Computed values

Q: What does PBEsol give for TlBa2PCl2 (space group P-6m2) ((0001) in-plane biaxial strain of +1.5%)?
A: The volume is 33.9 Å³ per atom.

Q: What does rev-vdW-DF2 give for Ga2B3N4As (space group Imm2)?
A: The volume is 10.4 Å³ per atom.

Task: estimate the r2SCAN result for ordered Sn0.5Ge3.5C (space group I-4m2) (ε = +1.5% along [100], all other strain components zero).
Answer: mean distance to the nearest neighbour 2.267 Å, shortest distance from Ge to its first shell of neighbours 2.134 Å and longest distance from Ge to its first shell of neighbours 2.407 Å

Q: What does r2SCAN give for Pb5SSe2Te2 (space group R-3m) (R-3m configuration, 43% heteroatomic pairs)?
A: The volume is 30.9 Å³ per atom.

Q: What does PBEsol give for Cd2Au2La (space group I4/mmm)?
A: The density of states within about 0.2 eV of the Fermi level is 0.514 states/eV per atom.

Task: estimate the rSCAN result for GaMnGe (space group P4/nmm) ((001) in-plane biaxial strain of +1.2%).
Answer: net moment 0.94 μB per atom
Experiment gives unstrained GaMnGe (P4/nmm) a saturation moment per atom of 0.5533 μB (4.2 K, saturation magnetization).

Task: estimate the PBEsol result for Cs2CoSeSF (space group Cm) (remark: doubtful: it relaxed to a cell whose proportions differ from the given one's by over 8%).
Answer: static permittivity 14.4

Task: estimate the vdW-DF3-opt1 result for AuAgCu8 (space group P2/m).
Answer: density of states within about 0.2 eV of the Fermi level 0.285 states/eV per atom

Task: estimate the PET-OMat-S+D3(BJ) (machine-learned potential) result for AlInTeSe2 (space group Cm).
Answer: bulk modulus 30 GPa

Task: estimate the HSE06 result for TiZnN2 (space group I-42d).
Answer: calculated smallest direct gap 3.716 eV and hole mass (harmonic mean over directions) 0.921 m_e

Task: estimate the HSE06 result for Hg2Mg4STe5 (space group P3m1).
Answer: density of states within about 0.4 eV of the Fermi level 0.168 states/eV per atom

Task: estimate the LDA result for Ru3Mo2 (space group P3m1) (pressurized to 12 GPa).
Answer: density of states within about 0.2 eV of the Fermi level 0.870 states/eV per atom